Ta3Mn3Sb2 (space group Pmm2) by DFT-PBE -> volume 16.7 Å³ per atom
FeCoB (space group #8), uniaxial ε_[010] = +1.6%, ε⊥ = 0 by PET-OMat-S (machine-learned potential) -> strain-induced change in total energy 2.442 meV atom⁻¹, uniaxial stress (+ tensile, − compressive) 5.400 GPa
InGa2NAs2 (space group #156) by DFT-r2SCAN (remark: without LO-TO splitting) -> maximum zone-center phonon frequency (no LO-TO splitting) 523 cm⁻¹
TiInN2 (space group P4/mmm), on the lattice of HfTiN2 by DFT-PBEsol -> single-crystal elastic constant C13 199.5 GPa, single-crystal elastic constant C33 490.3 GPa, single-crystal elastic constant C44 105.2 GPa, VRH Poisson's ratio 0.304, speed of sound (longitudinal, polycrystalline) 7.744 km s⁻¹, aggregate shear-wave velocity VS 4.108 km s⁻¹
PdAg3Au2Sn2 (space group #6), biaxially strained by +0.5% in the (010) plane by DFT-PBE -> density of states within about 0.2 eV of the Fermi energy 0.307 states/eV per atom, strain-induced change in total energy 0.223 meV atom⁻¹, mean in-plane normal stress in the tension-positive convention 0.484 GPa
CsTiOSe (space group #25) by DFT-PBEsol -> density of states within about 0.2 eV of the Fermi energy 0.501 states/eV per atom, mean carrier speed at the Fermi energy 2.007 10⁵ m/s, spin polarization ratio near the Fermi energy 80.81 %, largest atomic spin magnetic moment 0.639 μ_B
LaBiGa2O6 (space group #164) by DFT-PBE -> average electron effective mass 0.53 m₀
TiPtS4 (space group #10) by PBE+D3(BJ) -> bulk modulus K 45 GPa
Pd3In4Sn (space group #99) by PBE+D3(BJ) (remark: doubtful) -> density of states within about 0.2 eV of the Fermi energy 0.395 states/eV per atom
FeCoF4 (space group #65), uniaxially strained by -2.4% along [010] by SevenNet-0 (machine-learned potential) -> lowest zone-centre optic mode frequency (negative when imaginary) 52.10 cm⁻¹
TiTa2NbO8 (space group #71) by DFT-PBEsol -> heat of formation -2.80 eV atom⁻¹
NaSb (space group #123) by SCAN -> heat of formation -0.39 eV atom⁻¹; vs experiment: NaSb (P21/c): formation enthalpy = -66.11 kJ/mol (selected value of Hultgren et al.)
magnesium tin nitride (MgSnN2) (space group #156) by DFT-r2SCAN -> volume 14.0 Å³ per atom
TiSiC2 (space group #160), biaxially strained by +0.75% in the (0001) plane by PET-OMat-S+D3(BJ) (machine-learned potential) -> volume 11.8 Å³ per atom
PdNiGe2 (space group #31) by DFT-PBE -> heat of formation -0.29 eV atom⁻¹
Mg2Pt (space group #180) by PET-OMat-S (machine-learned potential) (remark: without LO-TO splitting) -> maximum zone-center phonon frequency (no LO-TO splitting) 296 cm⁻¹